First-principles data

Hf5Sn2S12 (space group P2/m) by DFT (PBE) -> ΔE_f -1.3 eV/atom
hexagonal Pb3CdZr5 (space group P63/mcm) by DFT (r2SCAN) -> mass per unit volume 9.66 g/cm³, decomposition energy ΔE_d (compound minus competing phases) -12 meV atom⁻¹, cohesive energy 4.57 eV/atom, D(E_F) 0.67 per eV per atom
monoclinic Ta2Te3 (space group C2/m) by DFT (r2SCAN) -> average volume per atom 28 Å3/atom; vs measured: volume = 25.83 Å³/atom (diffraction)
orthorhombic Ga4Zr3Lu2 (space group Cmcm) by DFT (r2SCAN) -> average volume per atom 20 Å3/atom